First-principles data

Within PBE, a neutral N vacancy (next to 1 In, 3 Sc and 2 Y) in YSc₂InN₄ [I-4m2] (32-atom cell) (remark: doubtful) is found to have a total spin moment ms of the cell of 0.256 Bohr magnetons and a largest on-site spin moment of 0.017 Bohr magnetons.

A neutral Sb vacancy in Al₂AsSb [R3m] (28-atom cell, from the pure elements) was studied in revTPSS (remark: doubtful: it includes the strain energy of another functional's geometry), where its defect formation energy equals 3.17 eV.

copper indium oxide(11-20) surface [P3m1] (3.5 Å film) was studied in PBE, where its mean NN distance equals 1.961 Å, its distance between the top and bottom atomic planes of the slab equals 2.214 Å and its minimum nearest-neighbour distance equals 1.886 Å.

Within PBEsol, Mn substituting for Cd in wurtzite CdTe [P63mc] (under +1.6% of biaxial strain in the (0001) plane, 25% Mn) is found to have a calculated largest spacing between adjacent energy levels near the Fermi level of 0.366 eV and a calculated energy of the lowest unoccupied state relative to the highest occupied state of 0.366 eV. As measured, CdTe (P63mc) has a band gap of 1.47 eV (film, UV-Vis absorption).

Within LDA, BeZnO₂(110) surface [I-42d] (4.5 Å film) is found to have a conduction band minimum below the vacuum level of 3.86 eV.

S on the I site in a sheet of cadmium iodide (under +1% of biaxial strain in its plane, 12.5% S) was studied in HSE06, where its calculated largest spacing between adjacent energy levels near the Fermi level equals 2.236 eV, its calculated energy of the lowest unoccupied state relative to the highest occupied state equals 0.950 eV, its total spin moment ms of the cell equals 1 Bohr magnetons and its largest on-site spin moment equals 0.478 Bohr magnetons.

Within WC, SC16 gallium arsenide(110) surface [Pa-3] (7.3 Å film) (remark: doubtful: the cells may differ in a second way, such as a distortion that only some of them made, so their differences needn't come from the stated change) is found to have a VBM depth below vacuum of 4.77 eV. Measurements on GaAs (F-43m) find an ionisation energy of 5.49 eV ((110) face, photothreshold).

A neutral Se vacancy (site 3 of 3) in W₂SSe₃ [P3m1] (24-atom cell, from the pure elements) was studied in PBE+D3(BJ), where its defect formation energy equals 3.02 eV.

Within r2SCAN+SOC, In substituting for Mo in TiMoN2 [P63/mmc] (1 in 8) is found to have a near-Fermi-level density of states (DOS, window half-width ≈ 0.4 eV) of 0.518 states/eV per atom.

Within optB88-vdW, antiperovskite Ca₃NBi [Pm-3m] is found to have a V/N of 23.7 Å³/atom. Experiment gives it a volume of 23.36 Å³/atom (diffraction).

Within AM05, S substituting for B (site 1 of 2) in YSc3B8 [P6/mmm] (1 in 16) is found to have a near-Fermi-level density of states (DOS, window half-width ≈ 0.4 eV) of 0.282 states/eV per atom.

Within PBE, Na3CuO2 [R-3c] (remark: doubtful) is found to have a directionally averaged hole effective mass (harmonic mean) of 3.680 m0.

Ga₃In₂Sb₅(11-20) surface [R3m] (6.7 Å film) was studied in SevenNet-0 (machine-learned potential), where its surface energy σ equals 0.33 J/m2.

Within PBEsol, a (0001)-oriented film of silver (about 10 Å thick, with In for the outermost Ag) is found to have a mean NN distance of 2.865 Å, a geometric thickness (center to center of the outermost atoms) of 7.481 Å and a nearest-neighbor distance between a substituted site and the rest of the film of 3.040 Å.

Within r²SCAN, Si on the P site (site 1 of 3) in In₃Al₂P₃As₂ [Cm] (16.7% Si) is found to have a calculated largest spacing between adjacent energy levels near the Fermi level of 1.240 eV and a calculated energy of the lowest unoccupied state relative to the highest occupied state of 0.000 eV.

La₂OS₂ [Pnma] was studied in PBEsol, where its formation energy per atom equals -2.73 eV/atom.